{"formula": "Rh7Pt2", "sg": "P-31m", "case": "(10-10) surface, 8.1 Å thick layer", "xc": "r2SCAN", "surface energy σ [J m-2]": 2.47}
{"formula": "HfW2TiSi4", "sg": "Pm", "case": "Ga-on-Si substitution (GaSi) (site 1 of 4), 1 in every 16 substituted", "xc": "PBEsol", "density of electronic states g(E) within roughly 0.4 eV on either side of the Fermi level [states/eV per atom]": 0.505}
{"formula": "Y6BiSe5", "sg": "C2/m", "case": "neutral interstitial B atom (B(i)), 36-site supercell", "xc": "HSE03", "density of electronic states g(E) within roughly 0.4 eV on either side of the Fermi level [states/eV per atom]": 0.377}
{"formula": "GaAl5P3Sb3", "sg": "Pmm2", "xc": "PBEsol", "remark": "doubtful: the gap is so narrow that the bands may be crossed or inverted", "calculated Eg [eV]": 0.04}
{"formula": "La2Se3", "sg": "P21/m", "case": "(110) surface, 11.3 Å film", "xc": "HISS", "ionization potential [eV]": 6.32}
{"formula": "MgCd2SeTe2", "sg": "Imm2", "case": "Hg substituting for Cd (next to 2 Se and 2 Te), 1 in 10", "xc": "r2SCAN", "a-axis length [angstrom]": 4.519, "unit-cell parameter b [angstrom]": 4.528, "c-axis lattice parameter [angstrom]": 18.95, "average distance from the dopant site to its 4 nearest neighbors [angstrom]": 2.778, "lattice volume change on a per-atom basis [%]": 0.123}
{"formula": "Sc6Sb3AsSe2", "sg": "C2/m", "case": "(010) surface, 5.9 Å thick layer", "xc": "r2SCAN+D3(BJ)", "density of electronic states g(E) within roughly 0.2 eV on either side of the Fermi level [states/eV per atom]": 0.563}
{"formula": "Rb2KRhCl6", "sg": "P-3m1", "case": "neutral Rh interstitial (Rh(i)), 30-site supercell", "xc": "DSH", "net spin magnetization integrated over the cell [μ_B]": 1, "maximum site-projected spin moment [μ_B]": 0.508}
{"formula": "Co2NiAl3", "sg": "P4/mmm", "case": "neutral interstitial N atom (N(i)), 24 atoms per supercell, pure elements as reference", "xc": "vdW-DF-cx", "remark": "doubtful: it includes the strain energy of another functional's geometry", "formation energy [eV]": 1.38}
{"formula": "MnFe2CuTe4", "sg": "P-42m", "xc": "MACE-MPA-0 (machine-learned potential)", "remark": "not the ground state; doubtful: it relaxed to a cell whose proportions differ from the given one's by over 8%", "V/N [Å^3/atom]": 25.8}
{"formula": "Ir3CuAl4", "sg": "P4/mmm", "xc": "HSE06", "calculated Eg [eV]": 0.00}
{"formula": "ScCd3InO6", "sg": "R3m", "case": "Au substituting for Cd (site 2 of 3), 1 in 12", "xc": "vdW-DF-C09", "remark": "doubtful: it includes the strain energy of another functional's geometry", "substitutional energy [eV]": 3.71}
{"formula": "CaVAs2O8", "sg": "C2/m", "case": "(100) surface, 12.0 Å film", "xc": "HSEsol", "net magnetization [μB/atom]": 0.03}
{"formula": "ScPtCu", "sg": "I4mm", "case": "(100) surface, 6.7 Å thick layer", "xc": "PBEsol", "electron work function [eV]": 3.71}
{"formula": "Rb2SrCdAs2", "sg": "P-4m2", "case": "neutral Cd on the Sr site (CdSr), 24-site supercell", "xc": "HSE06", "calculated max. energy gap near EF [eV]": 0.930, "calculated gap between the highest occupied and lowest unoccupied levels [eV]": 0.930}
{"formula": "Ta3Mo", "sg": "P4/nmm", "case": "neutral Mo-site vacancy (VMo), 32-atom supercell, Ta-rich conditions", "xc": "HSE06", "remark": "doubtful: it includes the strain energy of another functional's geometry", "formation energy [eV]": 2.62}
{"formula": "LiFeW2O8", "sg": "C2/c", "case": "Ni-on-Fe substitution (NiFe), 1 in every 4 substituted", "xc": "PBEsol", "remark": "not the ground state; doubtful: two programs disagree under PBEsol", "substitutional energy [eV]": 1.62}
{"formula": "BaCuO6I", "sg": "P312", "case": "S-on-O substitution (SO), 16.7% S-doped", "xc": "DD-r2SCANH", "remark": "doubtful", "calculated max. energy gap near EF [eV]": 2.383}
{"formula": "Sc2Rh5B2Ge", "sg": "P4/mbm", "case": "Ta-on-Sc substitution (TaSc), 1 in every 8 substituted", "xc": "r2SCAN+SOC", "density of electronic states g(E) within roughly 0.4 eV on either side of the Fermi level [states/eV per atom]": 0.295}
{"formula": "α-GeSe", "sg": "Pnma", "xc": "rVV10", "calculated max. energy gap near EF [eV]": 0.819, "calculated gap between the highest occupied and lowest unoccupied levels [eV]": 0.819, "expt.": "band gap = 1.2 eV (optical)"}
{"formula": "CaZnF5", "sg": "C2/c", "case": "Hg substituting for Zn, 1 in 4", "xc": "N12", "remark": "doubtful: it includes the strain energy of another functional's geometry", "substitutional energy [eV]": 2.32}
{"formula": "Cs4Li4SeS3", "sg": "Cm", "xc": "AM05", "remark": "doubtful: it includes the strain energy of another functional's geometry", "formation energy [eV per atom]": -0.99}
{"formula": "Bi2O2S", "sg": "Pnnm", "xc": "LDA", "calculated Eg [eV]": 0.68}
{"formula": "La5B2N4O2", "sg": "P-1", "xc": "OFR2", "density of electronic states g(E) within roughly 0.4 eV on either side of the Fermi level [states/eV per atom]": 0.253}
{"formula": "RuNiSi", "case": "thin (001)-oriented layer, ca. 10 Å thick, in the ordered crystal's own setting", "xc": "HISS", "density of electronic states g(E) within roughly 0.2 eV on either side of the Fermi level [states/eV per atom]": 0.403}
{"formula": "PtSeTe", "sg": "P3m1", "case": "neutral Te-site vacancy (VTe), 27 atoms per supercell, pure elements as reference", "xc": "LDA", "remark": "doubtful: it includes the strain energy of another functional's geometry", "formation energy [eV]": 2.65}
{"formula": "Pd2AuBi4", "sg": "R-3m", "xc": "PBEsol", "density of electronic states g(E) within roughly 0.2 eV on either side of the Fermi level [states/eV per atom]": 0.417}
{"formula": "MgCO3", "sg": "P321", "case": "neutral C interstitial (C(i)), 45 atoms per supercell, pure elements as reference", "xc": "LDA", "remark": "doubtful: it includes the strain energy of another functional's geometry", "formation energy [eV]": 5.03}
{"formula": "Nb5In2", "sg": "C2/m", "xc": "r2SCAN+SOC", "calculated Eg [eV]": 0.00}
{"formula": "24R-SiC", "xc": "HSE06", "calculated max. energy gap near EF [eV]": 2.633, "calculated gap between the highest occupied and lowest unoccupied levels [eV]": 2.633, "expt.": "band gap = 2.73 eV (24R)"}
{"formula": "SrAu2ZnGa", "sg": "I-4m2", "case": "neutral Sr interstitial, 25-atom cell", "xc": "TM", "density of electronic states g(E) within roughly 0.4 eV on either side of the Fermi level [states/eV per atom]": 0.398}
{"formula": "Co2BiO6", "sg": "P-31m", "case": "(11-20) surface, 4.9 Å film", "xc": "PBEsol", "net magnetization [μB/atom]": 0.35}